Q: What does GGA-PBEsol give for YPb3 (space group Pm-3m, cubic)?
A: The K_0 is 57 GPa.

Task: estimate the GGA-PBEsol result for YSc2InN4 (space group P4/mmm, tetragonal).
Answer: average electron effective mass 0.09 m₀

Q: What does LDA give for GaAlN2 (space group Pmc21)?
A: The theoretical E_gap is 3.2 eV.

Q: What does SevenNet-0 (machine-learned potential) give for K2Li8TaNbO10 (space group P1, triclinic) (+1.6% biaxial strain in (010), no Poisson relaxation)?
A: The energy relative to the unstrained structure is 3.080 meV/atom and the mean in-plane stress σ_∥ (positive = tensile) is 2.602 GPa.

Q: What does PET-OMat-S (machine-learned potential) give for SnSi6C7 (space group R3m, rhombohedral) (-1% (0001) biaxial strain)?
A: The average volume per atom is 11 A^3/atom.

Task: estimate the rVV10 result for BN (space group P-6m2).
Answer: C33 40.83 GPa, C44 5.52 GPa and Poisson's ratio (Voigt–Reuss–Hill average) 0.228
In experiments on BN (cubic, F-43m), the Poisson's ratio is 0.15.

Q: What does HSEsol give for a nanosheet of InSbSeTe2 (both in-plane lattice constants changed by -1%)?
A: The theoretical minimum direct energy gap is 1.145 eV.

Q: What does HSE06 give for InTaAs2Cl2 (space group Pm, monoclinic) (-0.8% (001) biaxial strain)?
A: The theoretical E_gap is 0.0 eV.

Task: estimate the PBE+D3(BJ) result for cubic cesium lead bromide (-1.6% [111] uniaxial strain).
Answer: energy relative to the unstrained structure 0.450 meV/atom and σ_uniaxial (tensile > 0) -0.213 GPa

Task: estimate the PET-MAD-S 1.6 (machine-learned potential) result for NaAgClBr (space group R3m, rhombohedral).
Answer: Hill shear modulus 11.55 GPa, Young's modulus (Voigt–Reuss–Hill average) 31.17 GPa, C11 49.29 GPa, C12 26.14 GPa, C13 27.91 GPa and C33 47.88 GPa

Task: estimate the EAM (force field) result for Fe13Co3 (space group P4/mmm, tetragonal) (+3% (001) biaxial strain).
Answer: average volume per atom 12 A^3/atom

Task: estimate the GGA-PBEsol result for perovskite barium zirconium sulfide.
Answer: wavenumber of the lowest-lying optical phonon at the Brillouin zone centre (negative if imaginary) 50.67 1/cm

Q: What does r²SCAN give for tetragonal calcium titanate perovskite?
A: The theoretical E_gap is 2.7 eV.
In experiments on CaTiO3 (orthorhombic perovskite, Pnma), the band gap is 3.5 eV.

Task: estimate the TPSS result for RuCo2Si6 (space group P-3m1, trigonal).
Answer: DOS within ~0.2 eV of E_F 0.344 states/eV per atom

Q: What does WC give for HfN (space group P63/mmc) (+1.6% uniaxial strain along [0001]) (remark: doubtful)?
A: The mean Fermi speed is 6.469 10⁵ m/s.

Task: estimate the r²SCAN result for Hf3Ti2N5 (space group R-3m) (-2.25% biaxial strain in the (0001) plane).
Answer: DOS within ~0.2 eV of E_F 0.323 states/eV per atom

Q: What does RPBE give for iron tetraboride (space group Pnnm, orthorhombic) (at 10 gigapascals)?
A: The average volume per atom is 7 A^3/atom.
In the lab, FeB4 (Pnnm) at ambient pressure shows a volume of 7.28 Å³/atom (diffraction).

Q: What does r²SCAN give for Li2Pt5Zn5 (space group Cmm2) (remark: doubtful: it includes the strain energy of another functional's geometry)?
A: The E_f is -0.4 eV per atom.

Q: What does GGA-PBE give for YAl7N8 (space group Cmmm, orthorhombic) (remark: doubtful: it includes the strain energy of another functional's geometry)?
A: The E_f is -1.3 eV per atom.

Task: estimate the GGA-PBEsol result for SmCo2Al3 (space group P6/mmm, hexagonal) (+0.5% (0001) biaxial strain).
Answer: average volume per atom 16 A^3/atom

Q: What does r²SCAN give for RuCo2NiSi8 (space group Pmmm, orthorhombic) (-0.75% (001) biaxial strain)?
A: The theoretical E_gap is 0.0 eV.

Task: estimate the PET-MAD-S 1.6 (machine-learned potential) result for ScInN2 (space group P3m1).
Answer: wavenumber of the lowest-lying optical phonon at the Brillouin zone centre (negative if imaginary) 128.5 1/cm

Q: What does SevenNet-l3i5 (machine-learned potential) give for HfTa2ZrSi4 (space group Pmm2, orthorhombic) (remark: doubtful: it relaxed to a cell whose proportions differ from the given one's by over 8%)?
A: The average volume per atom is 18 A^3/atom.

Task: estimate the GGA-PBE result for Fe8Zn5B4 (space group Cmmm, orthorhombic).
Answer: maximum local spin moment 1.550 μ_B

Task: estimate the HSE06 result for Ge2SSe (space group Pmn2_1, orthorhombic).
Answer: theoretical E_gap 1.5 eV
As measured, Ge2SSe (alloy, Pnma) has a band gap of 1.38 eV (polarised absorption and photoreflectance).

Task: estimate the r²SCAN result for PtPdGeSi (space group P2_1/m, monoclinic).
Answer: DOS within ~0.2 eV of E_F 0.256 states/eV per atom

Q: What does optB88-vdW give for PtZnGe2 (space group P-3m1, trigonal)?
A: The DOS within ~0.2 eV of E_F is 0.418 states/eV per atom and the mean Fermi speed is 7.544 10⁵ m/s.

Task: estimate the r²SCAN result for Rb2Co3S4 (space group Fmmm).
Answer: E_f -0.8 eV per atom

Q: What does GGA-PBEsol give for CrNiSe2 (space group P-3m1, trigonal) (+1.6% axial strain along [1-100] at fixed cross-section)?
A: The theoretical E_gap is 0.0 eV.

Task: estimate the PET-OMAD-S (machine-learned potential) result for Ta2VMoC2 (space group P3m1, trigonal).
Answer: C44 67.01 GPa, Poisson's ratio (Voigt–Reuss–Hill average) 0.313, v_L (polycrystal) 5.636 km s⁻¹, transverse elastic wave velocity in the polycrystal 2.940 km s⁻¹ and elastic Debye temperature θ_D 421.7 K

Q: What does r²SCAN give for a nanosheet of Ge2Sb2S5?
A: The theoretical minimum direct energy gap is 0.849 eV.

Q: What does GGA-PBEsol give for B2 nickel monoaluminide (space group Pm-3m, cubic)?
A: The unit-cell parameter a is 2.863 angstrom, the density is 6.064 g cm⁻³ and the average distance from each atom to its closest neighbor is 2.479 angstrom.
As measured, NiAl (Pm-3m) has a = 2.88 Å (CsCl type, 298 K) and a density of 5.9 g/cm³ (B2).